Compound, Space group, Functional, Isotropic modulus of rigidity [GPa], Polycrystalline Young's modulus E [GPa], ν_iso, C11 [GPa], C12 [GPa], C13 [GPa], observed
Cr2GaC, P63/mmc, r2SCAN+rVV10, 96.7, 238, 0.231, 267, 95.9, 77.4, -
B32 InLi, -, GGA-PBE, 9.06, 24.9, 0.374, 34.6, 32.3, 32.3, "C11 = 55.89 GPa (single crystal, 293 K, ultrasonic), C12 = 41.69 GPa (single crystal, 293 K, ultrasonic)"
orthorhombic CaZrO3, Pnma, r2SCAN+D4, 94.5, 238, 0.260, 315, 91.9, 120, Young's modulus = 180 GPa (ceramic)
alpha-PbAlO₄B, -, BEEF-vdW, 42.4, 105, 0.243, 64.9, 27.6, 72.2, -
L12 Pt₃Co, -, r2SCAN+D4, 99.7, 264, 0.324, 348, 201, 201, "C11 = 297 GPa (L12 ordered (Cu3Au type), single crystal, 300 K, inelastic neutron scattering)"
In₂HgTe₄, No. 121, HSE06+D3, 17.4, 44.5, 0.283, 49.1, 32.1, 25.0, "C11 = 43.1 GPa (defect stannite, single crystal, 77 K or room temperature, ultrasonic pulse superposition), C12 = 25.4 GPa (defect stannite, single crystal, 77 K or room temperature, ultrasonic pulse superposition), C13 = 21.8 GPa (defect stannite, single crystal, 77 K, ultrasonic)"
θ-copper dialuminide, -, AM05, 45.7, 121, 0.319, 191, 75.1, 63.7, "shear modulus = 41.4 GPa (4.2 K, ultrasonic pulse-echo), Young's modulus = 109.9 GPa (theta phase, 4.2 K, pulse-echo-overlap ultrasound), Poisson's ratio = 0.34"
chalcopyrite zinc tin diarsenide, -, OFR2, 34.6, 87.5, 0.266, 93.0, 48.6, 46.3, Young's modulus = 98 GPa
NaCl-type terbium(III) nitride, -, revPBE+D3, 128, 306, 0.194, 358, 70.2, 70.2, -
RhCeAs, No. 62, RPBE, 28.2, 77.1, 0.366, 103, 51.7, 70.1, -
SmAlO3, Pnma, revTPSS, 118, 293, 0.243, 312, 94.1, 111, "shear modulus = 123 GPa (perovskite, isotropic aggregate value)"
gadolinium hexaboride (GdB₆), No. 221, r2SCAN0, 109, 273, 0.256, 503, 27.9, 27.9, "Young's modulus = 209 GPa (polycrystal, 96.7% dense), C11 = 467 GPa (single crystal, 200 K, ultrasonic), C12 = 51 GPa (single crystal, 200 K, ultrasonic)"
sillenite bismuth silicon oxide, -, optB88-vdW, 32.8, 83.5, 0.275, 125, 30.1, 30.1, "shear modulus = 33 GPa, Young's modulus = 84 GPa, Poisson's ratio = 0.28, C11 = 128 GPa (295 K), C12 = 29.4 GPa (sillenite)"
CsCl-type caesium bromide, No. 221, r2SCAN+D4, 9.81, 24.5, 0.248, 31.4, 8.5, 8.5, "shear modulus = 8.81 GPa (CsCl structure, 300 K, Hill average of single-crystal constants, ultrasonic pulse), Young's modulus = 22 GPa, Poisson's ratio = 0.26 (cubic, 293 K, polycrystalline average calculated from single-crystal elastic data), C11 = 30.97 GPa (single crystal, 295 K), C12 = 8.4 GPa (CsCl structure, single crystal, 298 K, adiabatic, ultrasonic)"
rock-salt lithium hydride, -, RPBE, 39.2, 84.8, 0.0828, 74.1, 13.7, 13.7, "shear modulus = 35.9 GPa (polycrystal, 298 K, 6Li isotope, ultrasound), Young's modulus = 78.1 GPa (polycrystal, 298 K, 6Li isotope, ultrasound), Poisson's ratio = 0.089 (powder, ultrasonic pulse-echo), C11 = 63.6 GPa (single crystal, ultrasonic sound velocity), C12 = 14.93 GPa (single crystal, 298 K, 7Li isotope, adiabatic)"
rock-salt YbS, Fm-3m, r2SCAN+D4, 57.2, 135, 0.178, 187, 11.1, 11.1, -
B2 caesium iodide, -, MS2, 7.13, 17.8, 0.245, 23.7, 5.6, 5.6, "shear modulus = 7.3 GPa (CsCl type), Young's modulus = 18 GPa (cubic, 293 K, polycrystal average from single-crystal data), Poisson's ratio = 0.265 (isotropic value compiled from measured elastic data), C11 = 24.5 GPa (CsCl structure, single crystal, 298 K, adiabatic, ultrasonic), C12 = 6.59 GPa (CsCl type, single crystal, 286 K)"
KF, Fm-3m, MS2, 18.2, 46.4, 0.271, 72.1, 14.6, 14.6, "shear modulus = 17 GPa (rocksalt), Young's modulus = 42.58 GPa (NaCl structure, polycrystal, 298 K, Voigt-Reuss-Hill average of single-crystal constants, from single-crystal elastic constants), Poisson's ratio = 0.275 (isotropic average of measured elastic constants), C11 = 64.8 GPa (single crystal, 300 K), C12 = 14.6 GPa (NaCl type, single crystal, 298 K)"
AuAgTe₄, No. 13, revPBE+D3, 25.5, 60.6, 0.190, 64.1, 26.5, 18.7, -
CaB₃O₃(OH)₅·4H₂O, No. 14, GGA-PBEsol, 20.9, 52.5, 0.258, 73.6, 20.0, 21.6, -
wurtzite cadmium(II) selenide, -, SCAN, 15.0, 41.1, 0.369, 72.9, 44.3, 38.6, "shear modulus = 15 GPa (polycrystal, 298 K), Young's modulus = 41 GPa (polycrystal, 298 K), Poisson's ratio = 0.38 (polycrystal, 295 K, from pulse-echo speeds of sound), C11 = 74.1 GPa (hexagonal, single crystal, constant electric field), C12 = 46.09 GPa (single crystal, 298 K), C13 = 39.3 GPa (hexagonal, point group 6mm, single crystal)"
FeCr2O4, Fd-3m, revPBE, 67.8, 179, 0.321, 234, 134, 134, "shear modulus = 104.9 GPa (chromite, spinel, single crystal, 298 K), C11 = 322.5 GPa (chromite, single crystal, 298 K), C12 = 143.7 GPa (chromite, single crystal, 298 K)"
Mo2N, I41/amd, vdW-DF3-opt2, 100, 272, 0.355, 574, 151, 242, "Mo2N (fcc, Fm-3m): Young's modulus = 401 GPa (film, nanoindentation)"
Ba2YCu3O7, Pmmm, r2SCAN meta-GGA, 65.3, 167, 0.280, 239, 127, 67.8, "shear modulus = 38.9 GPa (207 K, bulk YBCO with microcracks), Young's modulus = 182 GPa (orthorhombic, 300 K, self-flux grown, AFM force spectroscopy), Poisson's ratio = 0.26"